| Crystal | Space group | lab value | Method | Volume [Å³ per atom] |
|---|---|---|---|---|
| Li4CuI5 | R3m | - | r2SCAN+rVV10 | 30.6 |
| Ba3Au2Al3 | Cmcm | - | r2SCAN | 29.7 |
| Ag5 Zn1 | #189 | - | r2SCAN | 16.8 |
| Na2TiSi4O11·2H2O | #14 | volume 11.09 Å³/atom (diffraction) | r2SCAN | 11.1 |